Calculated properties

compound	space group	case	functional	remark	result	experimental value
NiPdGaAl	F-43m	-	SevenNet-l3i5 (machine-learned potential)	without LO-TO splitting	highest-frequency Γ mode without LO–TO splitting 246 cm^-1	-
ScInAl2N4	C2/m	-	r2SCAN	-	E$_{f}$ -1.13 eV/atom	-
CdMg4SSe4	I-4m2	-	HISS	-	calculated minimum direct band gap 3.477 eV	-
RbMg3ZnPAs2	Pmm2	on the lattice of CsMg3ZnPAs2	vdW-DF3-opt1	-	calculated minimum direct band gap 1.037 eV	-
KRb3S4Tl4	No. 156	-	r2SCAN	-	mean atomic volume 33.9 Å^3/atom	-
orthorhombic BaGa$_{2}$Te$_{4}$	Cccm	on the lattice of SrGa2Te4	HSE06	-	calculated band gap 1.19 eV	-
orthorhombic BaCuAgSnGe	Imm2	-	PET-OMAD-S (machine-learned potential)	-	mean atomic volume 22.8 Å^3/atom	-
cubic Cs$_{2}$KMoF$_{6}$	Fm-3m	-	HSE06	-	calculated band gap 4.14 eV	-
rhombohedral Ba$_{2}$AuAl$_{2}$	R-3m	-	r2SCAN	-	mean atomic volume 35.0 Å^3/atom	-
tetragonal Na$_{2}$WOCl$_{5}$	I4mm	-	PBEsol	without LO-TO splitting	highest-frequency Γ mode without LO–TO splitting 958 cm^-1	-
tetragonal HfIr	P4/mmm	-	HSE12s	-	electronic density of states near the Fermi level (within about 0.2 eV) 0.562 states/eV per atom; Fermi-surface average of v$_{F}$ 5.992 10⁵ m/s	-
tetragonal LaRh$_{2}$PtB	P4/mmm	-	r2SCAN-L	-	electronic density of states near the Fermi level (within about 0.2 eV) 0.199 states/eV per atom	-
orthorhombic AgYAl$_{4}$	Immm	on the lattice of MgYAl4	PBEsol	-	electronic density of states near the Fermi level (within about 0.2 eV) 0.435 states/eV per atom; direction-averaged Drude plasma frequency 4.998 eV; bulk resistivity × MFP, directional mean 13.76 10⁻¹⁶ Ω m²	-
cubic ReSSe	F-43m	-	HISS	-	directionally averaged hole effective mass (harmonic mean) 0.485 m₀	-
fluorite-type SrCl$_{2}$	Fm-3m	-0.8% uniaxial strain along [110]	r2SCAN+D3(BJ)	-	mean atomic volume 28.0 Å^3/atom	unstrained SrCl2 (Fm-3m): volume 28.23 Å³/atom (diffraction)
InAl2PAs2	P3m1	+2% uniaxial strain along [0001]	r2SCAN	-	calculated minimum direct band gap 1.291 eV	-
rhombohedral YAuTe$_{2}$	R-3m	-	PBEsol	doubtful	relative permittivity ε$_{r}$ (electronic contribution, averaged over directions) 8.508; static refractive index n(0) averaged over directions 2.917	-
triclinic CdAl$_{5}$	P-1	-	HSE06	-	calculated band gap 0.00 eV	-
rhombohedral In$_{2}$ZrN$_{2}$	R-3m	-	r2SCAN+rVV10	-	CBM effective mass 1.00 m₀	-
cubic Ca$_{3}$GaN	Pm-3m	-	r2SCAN+D3(BJ)	-	electronic density of states near the Fermi level (within about 0.2 eV) 0.647 states/eV per atom	-
trigonal Sc$_{2}$InGaO$_{6}$	P-3m1	-3% uniaxial strain along [0001]	r2SCAN	without LO-TO splitting	highest-frequency Γ mode without LO–TO splitting 689 cm^-1	-
rhombohedral ScGaCO	R-3m	-	SevenNet-0 (machine-learned potential)	-	mean atomic volume 12.1 Å^3/atom	-
Sr2Pd3Ge	R-3m	-	SevenNet-l3i5 (machine-learned potential)	-	bulk modulus B$_{0}$ 78 GPa	-
trigonal B$_{2}$NP	P3m1	at 4 GPa	PBEsol	-	mean atomic volume 8.5 Å^3/atom	-
wurtzite MgSe	P6$_{3}$mc	+0.75% uniaxial strain along [1-100]	HSE06	-	mean atomic volume 26.3 Å^3/atom	-
thortveitite (Sc$_{2}$Si$_{2}$O$_{7}$)	C2/m	-3% biaxial strain in the (100) plane	PBEsol	without LO-TO splitting	highest-frequency Γ mode without LO–TO splitting 1126 cm^-1	-
orthorhombic AlBN$_{2}$	Pmc2$_{1}$	+1% biaxial strain in the (001) plane	PBEsol	-	strain energy 2.733 meV/atom; ⟨σ$_{∥}$⟩ (tension positive) 5.453 GPa	-
cubic CdHe$_{2}$HfF$_{6}$	Fm-3m	-	PBEsol	-	Hill shear modulus 24.11 GPa; Young's modulus E in the Hill approximation 65.35 GPa; c$_{11}$ 169.8 GPa; c$_{12}$ 28.20 GPa; c$_{44}$ 9.32 GPa	-
trigonal VWSe$_{2}$Te$_{2}$	P3m1	on the lattice of TaWSe2Te2	PBEsol+DMFT	-	largest paramagnetic-state d-shell local moment at long times 0.741 Bohr magnetons; largest instantaneous d-shell moment m$_{inst}$ 1.969 Bohr magnetons; mass enhancement m*/m 1.726	-
orthorhombic FrPdS$_{2}$	Cmcm	-	PBEsol	-	mean atomic volume 36.3 Å^3/atom	-
rhombohedral MgHg$_{2}$ZnSe$_{4}$	R3m	+0.8% uniaxial strain along [0001]	SevenNet-0 (machine-learned potential)	without LO-TO splitting	highest-frequency Γ mode without LO–TO splitting 255 cm^-1	-
Ge3As4	P-43m	-	r2SCAN	-	calculated minimum direct band gap 0.475 eV	-